SrTiP2O8 (#15) | DFT-r2SCAN (remark: without LO-TO splitting) | maximum zone-center phonon frequency (no LO-TO splitting): 1192 cm^-1
BN (#216) | DFT-r2SCAN | isotropic average of the static dielectric tensor: 6.9 | average polar phonon energy: 162 meV | mean phonon energy: 107 meV; vs lab value: static permittivity = 7.1 (300 K, infrared reflectivity)